Computed values

Within DFT (PBEsol), tetragonal Au<sub>7</sub>Fe (space group I4/mmm, tetragonal) (-1% uniaxial strain along [110]) is found to have a unit-cell edge length a of 5.694 Å, a c-axis lattice parameter of 8.162 Å, a crystallographic density D<sub>x</sub> of 18.01 g cm⁻³, an average nearest-neighbor distance ⟨d<sub>NN</sub>⟩ of 2.847 Å, a shortest bond length from Fe to its first coordination sphere of 2.847 Å and a longest center-to-vertex distance in the Fe coordination polyhedron of 2.875 Å.

Within DFT (r2SCAN), tetragonal ZrHfPb<sub>2</sub>O<sub>6</sub> (space group P4/mmm, tetragonal) is found to have a unit-cell edge length a of 5.855 Å, a c-axis lattice parameter of 4.140 Å, a crystallographic density D<sub>x</sub> of 9.128 g cm⁻³ and an average nearest-neighbor distance ⟨d<sub>NN</sub>⟩ of 2.235 Å.

Within DFT (PBE), Er2Mn2Ga3 (space group Pnma) is found to have a unit-cell edge length a of 18.37 Å, a unit-cell parameter b of 4.189 Å and a c-axis lattice parameter of 6.852 Å.

rhombohedral NiCoGe<sub>4</sub> (space group R-3m, rhombohedral) (-0.5% uniaxial strain along [0001]) was studied in DFT (PBEsol), where its unit-cell edge length a equals 3.979 Å, its c-axis lattice parameter equals 19.39 Å, its crystallographic density D<sub>x</sub> equals 7.650 g cm⁻³, its average nearest-neighbor distance ⟨d<sub>NN</sub>⟩ equals 2.413 Å, its shortest bond length from Ni to its first coordination sphere equals 2.444 Å and its longest center-to-vertex distance in the Ni coordination polyhedron equals 2.458 Å.

Within DFT (PBE), CdMg4S4Te (space group R3m) (-1% biaxial strain in the (0001) plane) is found to have a unit-cell edge length a of 4.115 Å, a c-axis lattice parameter of 51.45 Å, a crystallographic density D<sub>x</sub> of 3.073 g cm⁻³, an average nearest-neighbor distance ⟨d<sub>NN</sub>⟩ of 2.510 Å, a shortest bond length from Te to its first coordination sphere of 2.756 Å and a longest center-to-vertex distance in the Te coordination polyhedron of 2.811 Å.

Within DFT (PBE), orthorhombic Sn<sub>2</sub>Cu<sub>5</sub>Ag (space group Amm2, orthorhombic) is found to have a unit-cell edge length a of 4.375 Å, a unit-cell parameter b of 5.760 Å, a c-axis lattice parameter of 9.851 Å, a crystallographic density D<sub>x</sub> of 8.870 g cm⁻³ and an average nearest-neighbor distance ⟨d<sub>NN</sub>⟩ of 2.681 Å.

InGaAl2N4 (space group I-42m) was studied in DFT (PBE), where its unit-cell edge length a equals 4.604 Å, its c-axis lattice parameter equals 9.141 Å, its crystallographic density D<sub>x</sub> equals 5.048 g cm⁻³, its average nearest-neighbor distance ⟨d<sub>NN</sub>⟩ equals 1.959 Å, its shortest bond length from Ga to its first coordination sphere equals 1.972 Å and its longest center-to-vertex distance in the Ga coordination polyhedron equals 1.972 Å.

Within DFT (PBEsol), In2AlAs2Sb (space group P3m1) (at 2 GPa) is found to have a unit-cell edge length a of 4.260 Å, a c-axis lattice parameter of 10.47 Å, a crystallographic density D<sub>x</sub> of 5.327 g cm⁻³, an average nearest-neighbor distance ⟨d<sub>NN</sub>⟩ of 2.556 Å, a shortest bond length from In to its first coordination sphere of 2.608 Å and a longest center-to-vertex distance in the In coordination polyhedron of 2.771 Å.

cubic NiNbSi (space group F-43m, cubic) (at 4.5 GPa) was studied in DFT-LDA, where its unit-cell edge length a equals 5.529 Å, its crystallographic density D<sub>x</sub> equals 7.063 g cm⁻³, its average nearest-neighbor distance ⟨d<sub>NN</sub>⟩ equals 2.394 Å, its shortest bond length from Nb to its first coordination sphere equals 2.394 Å, its longest center-to-vertex distance in the Nb coordination polyhedron equals 2.394 Å and its ΔV/V equals -2.101 %.

Within DFT (PBEsol), alpha-cesium fluorosulfite (-3% biaxial strain in the (001) plane) is found to have a unit-cell edge length a of 8.600 Å, a unit-cell parameter b of 6.129 Å, a c-axis lattice parameter of 8.033 Å, a crystallographic density D<sub>x</sub> of 3.388 g cm⁻³, an average nearest-neighbor distance ⟨d<sub>NN</sub>⟩ of 1.845 Å and a shortest bond length from F to its first coordination sphere of 1.752 Å. In experiments on CsSO2F (Pnma), a = 7.91, b = 6.661, c = 7.989 Å (powder, on the paper's own axes).

Within DFT (PBEsol), InCu7O4 (space group C2/m) is found to have a unit-cell edge length a of 6.283 Å, a unit-cell parameter b of 5.912 Å, a c-axis lattice parameter of 9.130 Å, a crystallographic density D<sub>x</sub> of 6.221 g cm⁻³, an average nearest-neighbor distance ⟨d<sub>NN</sub>⟩ of 1.877 Å and a conventional-cell β of 101.0 °.

Within DFT (PBEsol), orthorhombic ordered Hf<sub>0.75</sub>Zr<sub>0.25</sub>O<sub>2</sub> (space group Pmm2, orthorhombic) (+1.5% biaxial strain in the (100) plane) is found to have a unit-cell edge length a of 3.520 Å, a unit-cell parameter b of 7.227 Å, a c-axis lattice parameter of 5.219 Å, a crystallographic density D<sub>x</sub> of 9.437 g cm⁻³, an average nearest-neighbor distance ⟨d<sub>NN</sub>⟩ of 2.054 Å and a shortest bond length from Zr to its first coordination sphere of 2.056 Å.

rhombohedral Fe<sub>8</sub>ZnMn<sub>3</sub>O<sub>16</sub> (space group R3m, rhombohedral) was studied in PBE+U, where its unit-cell edge length a equals 6.084 Å and its c-axis lattice parameter equals 29.81 Å.

Within DFT (PBEsol), monoclinic Al<sub>5</sub>GaSb<sub>6</sub> (space group Cm, monoclinic) is found to have a unit-cell edge length a of 18.94 Å, a unit-cell parameter b of 4.361 Å, a c-axis lattice parameter of 8.723 Å, a crystallographic density D<sub>x</sub> of 4.429 g cm⁻³, an average nearest-neighbor distance ⟨d<sub>NN</sub>⟩ of 2.664 Å and a conventional-cell β of 103.3 °.

tetragonal GeScSbSe<sub>4</sub> (space group I-4m2, tetragonal) (-2.4% uniaxial strain along [001]) was studied in DFT (PBEsol), where its unit-cell edge length a equals 5.563 Å, its c-axis lattice parameter equals 10.68 Å, its crystallographic density D<sub>x</sub> equals 5.579 g cm⁻³, its average nearest-neighbor distance ⟨d<sub>NN</sub>⟩ equals 2.700 Å, its shortest bond length from Ge to its first coordination sphere equals 2.734 Å and its longest center-to-vertex distance in the Ge coordination polyhedron equals 2.784 Å.

tetragonal TiAl<sub>2</sub>SrO<sub>6</sub> (space group I-42m, tetragonal) was studied in DFT (r2SCAN), where its unit-cell edge length a equals 5.198 Å, its c-axis lattice parameter equals 7.320 Å, its crystallographic density D<sub>x</sub> equals 4.793 g cm⁻³ and its average nearest-neighbor distance ⟨d<sub>NN</sub>⟩ equals 1.958 Å.